Computed values

monoclinic tin niobate [C2/c, #15], gap: HSE06, wavelength: 589, thickness: 500; r2SCAN with independent particles and HSE06's gap; variation of the optical absorption onset with polarisation 0.22 eV; abs. coeff. (589 nm) 0.00 per μm; theoretical maximum solar cell efficiency for a film 500 nm thick 8.7 %; high-frequency dielectric constant ε_∞ in the independent-particle approximation 5.91
double perovskite NiMnIn2O6; r2SCAN+U; lowest zone-centre optical mode frequency 83 cm-1
tetragonal Sr2Cu2ZnO2S2 [I4/mmm, #139]; HSEsol; atomic volume 15.3 Å³ per atom
hexagonal Ni6ZnSb [P-6m2, #187]; DFT (r2SCAN) (remark: the magnetic order is undecided); net magnetization 0.00 Bohr magnetons per atom
spinel magnesium thioaluminate, temperature: 300, mass of: Al, mass: 52.0; Boltzmann equation in r2SCAN, with Al's mass set to 52; off-diagonal share of the phonon thermal conductivity at room temperature from r2SCAN Boltzmann transport with one atomic species assigned a different mass 6.05 %; four-phonon scattering fraction for heat-carrying modes at room temperature from the Boltzmann transport equation with r2SCAN and an altered atomic mass for one element 4.1 %; κ-weighted median phonon MFP at room temperature with mass substitution on one element (Boltzmann transport, r2SCAN meta-GGA) 77.1 nm; BTE-calculated LTC along the a axis at room temperature using r2SCAN with one element assigned a different mass 8.66 W m-1 K-1; b-axis lattice thermal conductivity at room temperature (BTE, r2SCAN) with the atomic mass of one element changed 8.66 W m-1 K-1; c-axis lattice thermal conductivity at room temperature from the Boltzmann transport equation in r2SCAN with the atomic mass of one element altered 8.66 W m-1 K-1
hexagonal Zr4CuAl(10-12) [P-6m2, #187]; DFT (r2SCAN); surface energy σ 1.75 J/m²
tetragonal Be5Te3Se2 [I-4m2, #119]; hybrid DFT (HSE06); calculated lowest direct bandgap 2.69 eV; bandgap calculated with spin–orbit coupling (SOC) 2.35 eV
β-silver metavanadate [Cm, #8]; HSE06, of the electrons alone, at long wavelengths; optical anisotropy Δn 0.163; optical index n 2.062
orthorhombic Li2CdGeS4 [Pmn21, #31]; QSGW with the vertex; vertex-corrected QSGW band gap 4.32 eV; minimum direct band gap from QSGW with vertex corrections 4.32 eV; vs measured: optical gap 3.1 eV (at an unstated temperature, by diffuse reflectance)
ZrMoN2 [Pnma]; DFT (r2SCAN); r2SCAN BTE mean free path Λ_50 at 50% thermal conductivity accumulation at room temperature 32.0 nm; r2SCAN BTE 4ph share of heat-carrying phonon scattering at room temperature 3.0 %
B1 sodium bromide, wavelength: 193, thickness: 2000, diameter: 50, bias: 3, gap: HSE06, bands: semilocal, hole mobility: 20; a device simulation on DFT inputs (remark: with an input set by hand); μ_h (photodiode) 20.0 cm²/(V s)
Zr2NbC3 [P-3m1]; DFT (r2SCAN); ρ_calc 6.95 g cm⁻³; E_hull (compound itself excluded from the hull) 3 meV atom⁻¹; atomisation energy per atom 7.67 eV atom⁻¹; DOS(E_F) 0.26 per eV per atom
orthorhombic MnPd3Ge2(120) [Pmc21, #26]; DFT (r2SCAN); work function Φ 4.52 eV
rock-salt YSe [Fm-3m]; linear response in PBEsol; electron-phonon interaction constant λ 0.73
Ba5Ta4O15 [P-3m1]; r2SCAN, without spin-orbit coupling, over all directions; effective mass of electrons 1.36 m_e
orthorhombic AuSbSe [Pca21, #29], temperature: 300, mass of: Sb, mass: 74.9; Boltzmann equation in r2SCAN+D4, with Sb's mass set to 74.9; r2SCAN Boltzmann-transport lattice thermal conductivity κ_lat at room temperature, averaged over x, y and z, with the mass of one element artificially changed 3.66 W m-1 K-1; largest eigenvalue of κ_lat (r2SCAN, phonon BTE, T = 300 K, one element's mass altered) 5.49 W m-1 K-1; lowest directional κ_L at room temperature (r2SCAN, phonon BTE, mass of one element altered) 0.65 W m-1 K-1; lattice thermal conductivity anisotropy κ_max/κ_min at room temperature with one element's mass changed (BTE, r2SCAN) 8.48; mean phonon thermal conductivity of the isotopically pure crystal at room temperature from the Boltzmann transport equation in r2SCAN, with the mass of one element altered 3.70 W m-1 K-1; mean relative phonon linewidth at room temperature (BTE, r2SCAN, one element's mass changed) 1.10 %
monoclinic MgAlSiN3 [Cc, #9], temperature: 300; Boltzmann equation in PET-MAD, on a structure that the potential relaxed and DFT didn't; MLIP-BTE fraction of phonon thermal conductivity arising from intermode tunneling at room temperature 0.31 %; 4-phonon scattering normalised by total scattering for heat-transporting modes at room temperature (phonon Boltzmann equation, MLFF) 2.0 %; Λ at κ_cum/κ_L = 0.5 (MLP-based phonon BTE, 300 K) 163.7 nm; MLIP lattice thermal conductivity in the a direction at room temperature from the phonon BTE 75.83 W m-1 K-1; lattice thermal conductivity along the b axis at room temperature from the Boltzmann transport equation with a machine-learning potential 62.66 W m-1 K-1; lattice thermal conductivity along [001] at room temperature obtained by solving the BTE with MLIP force constants 74.34 W m-1 K-1
cubic ytterbium monophosphide [Fm-3m, #225]; DFT (r2SCAN); maximum on-site magnetic moment 0.49 μ_B; magnetization 0.00 T; Fermi-level spin polarization magnitude 0.00 %; energy advantage of parallel spin alignment over the best alternative arrangement -21 meV per magnetic atom; vs measured: ordered moment 0.79 μB (for Yb)
SrSn3S4 [Pm]; HSEsol; net magnetization 0.00 Bohr magnetons per atom
hcp titanium; r2SCAN, with independent particles; film extinction coefficient at 193 nm 1.27; n (film, λ = 193 nm) 1.09
cubic Ta3Mo [Fm-3m, #225]; DFT (r2SCAN); ρ_calc 15.33 g cm⁻³; E_hull (compound itself excluded from the hull) 58 meV atom⁻¹; atomisation energy per atom 7.44 eV atom⁻¹; DOS(E_F) 1.01 per eV per atom
HgAuTeF [P21/m]; MPB, on r2SCAN with the gap of HSE06; minimum waveguide pitch (two guides, λ = 1550 nm) 1175 nm
monoclinic Cs2TiSe4 [C2/m, #12]; r2SCAN+rVV10; net magnetization 0.00 Bohr magnetons per atom
tetragonal Ca2BeSi2O7 [P-421m, #113]; DFT (r2SCAN); highest piezoelectric coupling k² for thickness-longitudinal vibration 1.2 %; maximum longitudinal piezoelectric strain coefficient 4.1 pC/N; maximum longitudinal piezoelectric constant e_33 0.43 C/m2; largest transverse piezoelectric stress coefficient e31,f of a film clamped in plane 0.59 C/m2; maximum longitudinal piezoelectric voltage coefficient 53.8 mV m/N; (e31,f²/ε)_max 4.6 GPa
AuInSe2 [I-42m]; r2SCAN+rVV10; net magnetization 0.00 Bohr magnetons per atom
tetragonal MoZn3 [I4/mmm, #139]; DFT (r2SCAN); incompressibility 140 GPa
C49 hafnium disilicide [Cmcm, #63]; G0W0 from r2SCAN; Fermi-level band narrowing in r2SCAN-based single-shot GW 1 %; occupied band width W_occ (G0W0 starting from r²SCAN) 13.18 eV; G_0W_0(r²SCAN) QP spectral weight Z at the Fermi energy 0.742
hexagonal Zr5CuIn3 [P-62m, #189]; r2SCAN, with independent particles; film extinction coefficient at 365 nm 2.24; n (film, λ = 365 nm) 2.54
Zr3CdO [Cmcm]; DFT (r2SCAN); atomic volume 18.2 Å³ per atom
Ga4Te3S [P63mc]; r2SCAN+rVV10; incompressibility 28 GPa
corundum-type Ti2O3 [R-3c], temperature: 300; hybrid DFT (HSE06); phonon thermal conductivity in the direction of highest conductivity at room temperature from HSE06 Boltzmann transport calculations 23.66 W m-1 K-1; average lattice thermal conductivity without isotope scattering at room temperature from the Boltzmann transport equation using HSE06 20.73 W m-1 K-1; Γ_4ph/Γ_total of heat-carrying modes (300 K, BTE, HSE06) 1.7 %; phonon mean free path at 50% cumulative lattice thermal conductivity at room temperature (BTE, HSE06) 68.1 nm; lattice thermal conductivity along the a axis at room temperature from the Boltzmann transport equation with HSE06 18.91 W m-1 K-1; HSE06-BTE κ_l ∥ b at room temperature 18.91 W m-1 K-1; vs measured: thermal conductivity 4.4 W/(m K) (corundum type, 298 K, lattice part)
chalcopyrite magnesium germanium arsenide, bands: hse06, direction: fastest, kelvin: 300, field: 100, length: 50, screening: 0.002; ensemble Monte Carlo (on r2SCAN's valleys corrected by HSE06, with an input set by hand) (remark: with an input chosen by hand); electron v_avg from x = 0 to 50 nm under an applied field of 100 kV/cm 1.11 10⁷ cm/s; μ_e along the field (Monte Carlo) 17000 cm²/(V s)